First-principles data

PBE gives TiNbO4 (100) (P-421m, No. 113) (7.2 Å slab) an E_surf of 0.7 J/m^2.
PBE predicts that FeCoB2 (010) (Amm2, No. 38) (4.3 Å slab) has an E_surf of 3.2 J/m^2.
PBEsol predicts that the (111) surface of antifluorite Mg2Sn (Fm-3m) (15.6 Å film) has a valence band maximum below the vacuum level of 3.4 eV.
vdW-DF2 predicts that HfTaN2 (P-6m2, No. 187) has an average DOS within approximately ±0.2 eV of the Fermi level of 0.336 states/eV per atom and a Fermi velocity averaged over the Fermi surface of 4.687 10⁵ m/s.
PBE+D3 predicts that a thin (11-20)-oriented layer of ordered Cd0.25Zn0.75S (film thickness ~8 Å, plane indexed on the ordered lattice, Se replacing the outermost S atoms) has an EA of 3.9 eV.
PBEsol gives MgCdHgTe3 (Imm2, No. 44) an electron band mass of 0.06 m_e.
r²SCAN predicts that O at the F position (O_F) in rhombohedral iron trifluoride (1 out of 24) (remark: not the ground state) has a lattice parameter a of 5.027 angstrom, a lattice constant c of 13.38 angstrom, a ⟨d_NN⟩ (dopant site, 2-fold coordination) of 1.789 angstrom and a change in cell volume per atom of -0.516 %.
PBE gives PdAuSn2 (10-10) (P-3m1, No. 164) (11.0 Å slab) a nearest-neighbor distance averaged over all atoms of 2.760 angstrom, a z_max − z_min of the slab's atomic positions of 9.413 angstrom and a minimum nearest-neighbour distance of 2.729 angstrom.
PET-OMAD-S (machine-learned potential) predicts that the (100) surface of ZrHfSe4 (I-4m2) (10.5 Å film) has an E_surf of 0.4 J/m^2.
PBEsol predicts that germanium oxide (GeO2) (P63/mmc, No. 194) has an E_form of -1.6 eV atom⁻¹. Experimentally, GeO2 (phase not stated) has a formation enthalpy of -580 kJ/mol (298 K).
PBE predicts that TiNbSi2 (100) (Immm, No. 71) (7.1 Å slab) has an E_surf of 1.9 J/m^2.
PBE0@PBE gives a two-dimensional structure of cadmium(II) chloride (CdCl2) (R-3m, No. 166) (thickness 1 layer) a computed direct gap E_g,dir of 6.034 eV. Measurements on bulk CdCl2 (R-3m) find a band gap of 6.4 eV (single crystal, near-normal-incidence reflectance).